Computed values

Formula & Symmetry & experimental value & Functional & Remark & Pugh ratio (K/G) & Longitudinal wave velocity [km/s] & Shear wave velocity [km/s] & Average elastic wave velocity v$_m$ [km/s] & T$_{Debye}$ [K] & Minimum lattice thermal conductivity [W/m·K] \\
\hline
orthorhombic PTeZr & Immm, orthorhombic & - & r2SCAN meta-GGA & metallic, and in good metals electrons carry most of the heat & 1.60 & 4.80 & 2.80 & 3.11 & 324 & 0.71 \\
Sc2Rh6P & Fm-3m & - & r2SCAN meta-GGA & metallic, and in good metals electrons carry most of the heat & 3.13 & 5.67 & 2.68 & 3.02 & 363 & 1.0 \\
monoclinic In$_2$PtSr$_8$ & C2/m, monoclinic & - & r2SCAN meta-GGA & metallic, and in good metals electrons carry most of the heat & 1.96 & 2.85 & 1.57 & 1.75 & 154 & 0.29 \\
tetragonal Al$_6$HfSc & P4/mmm, tetragonal & - & r2SCAN meta-GGA & metallic, and in good metals electrons carry most of the heat & 1.37 & 6.57 & 4.00 & 4.42 & 513 & 1.2 \\
rhombohedral Al$_3$CrLa$_2$ & R$\bar{3}$m, rhombohedral & - & r2SCAN meta-GGA & metallic, and in good metals electrons carry most of the heat & 1.41 & 5.07 & 3.06 & 3.39 & 357 & 0.78 \\
monoclinic Ca$_7$Cu$_{17}$O$_{24}$ & Pm, monoclinic & - & r2SCAN meta-GGA & - & 2.12 & 4.81 & 2.59 & 2.89 & 376 & 1.1 \\
orthorhombic PtRb$_2$S$_2$ & Immm, orthorhombic & - & r2SCAN+rVV10 & - & 1.91 & 3.56 & 1.98 & 2.20 & 222 & 0.48 \\
Heusler AlCo$_2$Ti & Fm$\bar{3}$m, cubic & - & r2SCAN meta-GGA & metallic, and in good metals electrons carry most of the heat & 1.41 & 7.19 & 4.34 & 4.80 & 618 & 1.7 \\
triclinic Ag$_3$STe & P$\bar{1}$, triclinic & - & r2SCAN meta-GGA & metallic, and in good metals electrons carry most of the heat & 3.26 & 2.44 & 1.14 & 1.28 & 134 & 0.33 \\
NiP2O6 & C2/c & - & r2SCAN+U & - & 1.62 & 6.36 & 3.70 & 4.11 & 541 & 1.5 \\
monoclinic Co$_2$MgO$_8$V$_2$ & C2/m, monoclinic & - & r2SCAN+U & - & 2.14 & 7.10 & 3.81 & 4.26 & 570 & 1.7 \\
orthorhombic BaMnTe$_3$Zn & Cmcm, orthorhombic & - & r2SCAN+rVV10 & - & 1.99 & 3.21 & 1.76 & 1.96 & 188 & 0.39 \\
orthorhombic MgPtSi & Pnma, orthorhombic & - & r2SCAN meta-GGA & metallic, and in good metals electrons carry most of the heat & 3.57 & 4.58 & 2.07 & 2.33 & 275 & 0.76 \\
orthorhombic Ba$_2$Cu$_3$P$_4$ & Ibam, orthorhombic & - & r2SCAN meta-GGA & metallic, and in good metals electrons carry most of the heat & 1.71 & 4.89 & 2.81 & 3.12 & 343 & 0.80 \\
CaCO3 & P-1 & CaCO3 (R-3c): transverse speed of sound = 3.42 km/s (298 K), Debye temperature = 495 K (298 K, from elastic constants, sound velocities); CaCO3 (calcite, R-3c): longitudinal speed of sound = 6.609 km/s (298 K, Hill average of single-crystal stiffnesses, ultrasonic pulse) & r2SCAN meta-GGA & - & 2.18 & 6.11 & 3.26 & 3.64 & 474 & 1.3 \\
tetragonal HfInTi$_2$ & P4/mmm, tetragonal & - & r2SCAN meta-GGA & metallic, and in good metals electrons carry most of the heat & 1.76 & 4.64 & 2.64 & 2.93 & 325 & 0.76 \\
Na-ordered γ-Co$_2$NaO$_4$ & - & - & r2SCAN+U & - & 1.96 & 6.09 & 3.36 & 3.74 & 504 & 1.5 \\
monoclinic Se$_6$Sn$_5$ & C2/m, monoclinic & - & r2SCAN+rVV10 & - & 2.09 & 3.53 & 1.91 & 2.13 & 211 & 0.45 \\
cubic CoFeHfZr & F$\bar{4}$3m, cubic & - & r2SCAN meta-GGA & metallic, and in good metals electrons carry most of the heat & 1.97 & 4.94 & 2.72 & 3.03 & 358 & 0.91 \\
Ba3Pd4Sb4 & Pmmm & - & r2SCAN+rVV10 & metallic, and in good metals electrons carry most of the heat & 2.34 & 3.77 & 1.97 & 2.20 & 218 & 0.48 \\
orthorhombic CuZn$_5$Zr$_6$ & Immm, orthorhombic & - & r2SCAN meta-GGA & metallic, and in good metals electrons carry most of the heat & 2.72 & 4.90 & 2.44 & 2.73 & 309 & 0.79 \\
orthorhombic titanium disilicide (TiSi$_2$) & Pnma, orthorhombic & TiSi2 (Fddd): longitudinal speed of sound = 8.629 km/s (single crystal, Hill average of Nakamura's measured single-crystal elastic constants), transverse speed of sound = 5.34 km/s (at room temperature, from the elastic constants, on a single crystal), mean speed of sound = 5.894 km/s (single crystal, Hill average of Nakamura's measured single-crystal elastic constants), Debye temperature = 662 K (single crystal, calorimetric, T^3 term of the specific heat) & r2SCAN meta-GGA & metallic, and in good metals electrons carry most of the heat & 1.25 & 7.92 & 4.93 & 5.44 & 665 & 1.7 \\
monoclinic HfRhTi$_4$ & C2/m, monoclinic & - & r2SCAN meta-GGA & metallic, and in good metals electrons carry most of the heat & 2.08 & 5.34 & 2.89 & 3.23 & 373 & 0.93 \\
PbNb3S6 & P63/mcm & - & r2SCAN meta-GGA & metallic, and in good metals electrons carry most of the heat & 1.61 & 4.94 & 2.88 & 3.19 & 339 & 0.76 \\